Formula; Symmetry; System; Method; Result; observed
Pt4ScCsP2; No. 123; -; r2SCAN+rVV10; ΔHf -0.59 eV atom⁻¹; -
Ge2Te3Br4; P-3m1; -; HSE06; calculated smallest direct band-gap energy Eg,dir 1.15 eV; -
La2(CN2)NCl; Cmmm; -; r²SCAN; ΔHf -1.60 eV atom⁻¹; -
Cs2CuGeBr2Cl4; I4/mmm; -; r2SCAN+rVV10; total magnetic moment per atom 0.00 μ_B/atom; -
Hg2Th; No. 194; -; r²SCAN; total magnetic moment per atom 0.00 μ_B/atom; -
KAsTe2; No. 166; -; r2SCAN+rVV10; ΔHf -0.47 eV atom⁻¹; -
InTlS2; No. 166; -; HSE06; calculated smallest direct band-gap energy Eg,dir 1.86 eV; InTlS2 (layered, C2/c): smallest direct gap = 2.58 eV (10 K, absorption and reflection spectroscopy)
NaLiS; P4/nmm; temperature: 300, bands: hse06, carriers: holes, doping: 19; AMSET (r2SCAN's bands fitted to HSE06's, with spin-orbit coupling); "AMSET-calculated p-type mobility at room temperature along the axis with the second-highest mobility 7 cm²/(V s); fraction of hole scattering due to polar phonons in the pure crystal at room temperature 97 %; 1/τ_POP (holes, pure crystal, 300 K) 247.0 per ps; p-type conductivity at p = 10¹⁹ cm⁻³ and 300 K (AMSET) 11 S/cm; AMSET thermopower at room temperature for 10¹⁹ cm⁻³ hole doping 424 μV K⁻¹"; -